Calculated properties

[DFT (PBEsol)] MnFe2Pt4Ni5 (#47): density of states N(E) averaged over approximately EF ± 0.4 eV = 0.829 states/eV per atom, spin polarization P close to the Fermi level = -30.13 %, largest local spin magnetic moment μ_spin = 3.479 μB
[PET-OMat-S (machine-learned potential)] CaAgCoAs2 (I-4m2), -0.75% biaxial strain in the (110) plane (remark: not the ground state): volume per atom = 19 Å³ per atom
[DFT (r2SCAN)] TiSi3O8 (#156), +4.5% biaxial strain in the (10-10) plane, other dimensions held (remark: doubtful): E_strain = 65.87 meV per atom
[HSEsol] KYS2 (#166), at 3 GPa: calculated energy gap = 3.1 eV [measured: KYS2 (R-3m): optical gap = 4.01 eV (at room temperature, from photoluminescence excitation spectra, on an Eu-doped single crystal)]
[DFT (r2SCAN)] MgSnZn2O4 (#12), at 8 GPa: cell length a = 9.974 Å, lattice constant b = 3.000 Å, lattice parameter c = 5.956 Å, crystal density = 6.377 g/cm3, average nearest-neighbor distance ⟨dNN⟩ = 2.089 Å, shortest Mg–neighbor distance in the first coordination shell = 2.100 Å
[MACE-MPA-0 (machine-learned potential)] AgCuO4 (#74) (remark: without LO-TO splitting): maximum zone-center phonon frequency (no LO-TO splitting) = 575 1/cm
[DFT-LDA] TlGaF4 (#119): volume per atom = 16 Å³ per atom
[DFT (PBE)] willemite-II Si3N4 (I-43d): structural energy difference relative to the P31c form = 99.27 meV per atom
[PET-MAD-S 1.6 (machine-learned potential)] InGa2Al2Sb5 (#160): volume per atom = 30 Å³ per atom
[PBE+D3(BJ)] MoVS4 (#187), +3% biaxial strain in the (0001) plane, other dimensions held: density of states N(E) averaged over approximately EF ± 0.2 eV = 0.299 states/eV per atom, spin polarization P close to the Fermi level = -53.92 %, largest local spin magnetic moment μ_spin = 0.762 μB, E_strain = 23.01 meV per atom, average of the two in-plane principal stresses (tension taken as positive) = 7.027 GPa
[DFT (PBE)] TiTaMo (#74) (remark: doubtful: it includes the strain energy of another functional's geometry): enthalpy of formation = 0.0 eV/atom
[DFT (r2SCAN)] SnPtS2Te2, 2D sheet (remark: doubtful): EA = 4.3 eV